When silver (Fm-3m, no. 225) is calculated with DFT-r2SCAN, the mean atomic volume is 17.3 A^3/atom. In experiments on Ag (Fm-3m), the volume is 17.06 Å³/atom (diffraction).
When MgPbZr2S6 (Pm) is calculated with DFT-PBEsol, the a-axis lattice constant is 4.325 Å, the length of lattice vector b is 9.963 Å and the c is 6.290 Å.